Lattice constant a: calculated and measured

KPuCO5 (P63/mmc)
- calculated, PBEsol: 5.05 Å
- experiment: 5.09 Å

K2LiGaF6 (Fm-3m)
- calculated, HSE06: 8.004 Å
- calculated, PBEsol: 7.942 Å
- calculated, r2SCAN: 7.925 Å
- experiment: 7.97 Å (powder X-ray diffraction)

Ta2FeB2 (P4/mbm)
- calculated, PBEsol: 5.812 Å
- calculated, r2SCAN: 5.9 Å
- calculated, PBE: 5.884 Å
- experiment: 5.862 Å (powder X-ray diffraction refinement)

cubic BaPuO3
- calculated, PBEsol: 4.349 Å
- experiment: 4.384 Å (cubic perovskite, X-ray powder diffraction)
- experiment: 4.357 Å (cubic)